When Rb₂PtH₄ (rubidium platinum hydride) (space group I4/mmm) (on the lattice of K2PtH4) is calculated with DFT-HSE06, the theoretical energy band gap is 3.75 eV.
We ran M06-SX on SnAs (space group P63/mmc) and found that its theoretical energy band gap is 0.00 eV.
When La3Y3Zn3AlSn2 (space group Imm2) (on the lattice of La3Y3Zn3AlGa2) is calculated with DFT-HSE06, the theoretical energy band gap is 0.00 eV.
When SrPdRuGe₂ (strontium palladium ruthenium germanide) (space group I4̄m2) (on the lattice of SrNiRuGe2) is calculated with AM05, the theoretical energy band gap is 0.00 eV.
When Ta₂W₄Ru intermetallic (space group R3̄m) is calculated with DFT-HSE06, the theoretical energy band gap is 0.00 eV.
We ran AM05 on Ba2SrP2O6 (space group C2/m) (on the lattice of Ba2SrB2O6) and found that its theoretical energy band gap is 0.23 eV.
When V4Ni (space group C2/m) (-3% biaxial strain in the (001) plane) is calculated with DFT-HSE06, the theoretical energy band gap is 0.00 eV.
When CuAgB2S2Se2 (space group C2) (-0.8% biaxial strain in the (010) plane) is calculated with DFT-HSE06, the theoretical energy band gap is 2.67 eV.
When Ba₂HFCl₂ (space group P4̄m2) is calculated with DFT-HSE06, the theoretical energy band gap is 5.09 eV.
When CN (space group Pnnm) is calculated with r2SCAN+D3(BJ), the theoretical energy band gap is 4.17 eV.
We ran DD-RSH-CAM on Li₂CdGeSe₂Te₂ (space group C2) and found that its theoretical energy band gap is 2.25 eV.
When NaIn₃P₂Te₂ (space group P4̄m2) is calculated with HISS, the theoretical energy band gap is 1.53 eV.
We ran DD-RSH-CAM on hexagonal La2O3 (space group P-3m1) (+2% uniaxial strain along [1-100]) and found that its theoretical energy band gap is 6.24 eV. Experimentally, unstrained La2O3 (P-3m1) has a band gap of 6.0 eV.
We ran DFT-HSE06 on CaGa₂Si₂ (calcium gallium silicide) (space group P6₃/mmc) (on the lattice of CaAl2Si2) and found that its theoretical energy band gap is 0.00 eV.
When Sc3Ga (space group Pm-3m) is calculated with TPSS, the theoretical energy band gap is 0.00 eV.
We ran r2SCAN-L on Ag₂CuSiTe₄ (space group I4̄2m) (+1% uniaxial strain along [001]) and found that its theoretical energy band gap is 0.00 eV.
We ran DFT-PBEsol on LaGaSe₂ (lanthanum gallium selenide) (space group P2₁) and found that its theoretical energy band gap is 0.52 eV.
We ran DFT-r2SCAN on AlB₂N₃ (space group P3m1) and found that its theoretical energy band gap is 3.67 eV.
When CaCo₂SiP (space group I4mm) is calculated with HISS, the theoretical energy band gap is 0.00 eV.
We ran SOGGA11-X on tellurium(VI) oxide (TeO₃) (space group R3̄c) (-3% biaxial strain in the (0001) plane) and found that its theoretical energy band gap is 5.30 eV. When unstrained TeO3 (VF3-type rhombohedral (phase I, beta-TeO3), R-3c) is measured, the band gap is 3.25 eV (powder).
When SrV₂PdS₈ (strontium vanadium palladium sulfide) (space group P3̄) is calculated with DFT-HSE06, the theoretical energy band gap is 1.18 eV.
When ordered Zr₀.₅Ti₀.₅Ta₅ (space group C2/m) is calculated with DFT-HSE06, the theoretical energy band gap is 0.00 eV.
When K₃MgCdBiO₆ (space group C2) is calculated with DFT-HSE06, the theoretical energy band gap is 2.99 eV.
When NaScPb₂O₆ (sodium scandium lead oxide) (space group R3) (+1% biaxial strain in the (10-10) plane, other dimensions held) is calculated with MS2, the theoretical energy band gap is 1.04 eV.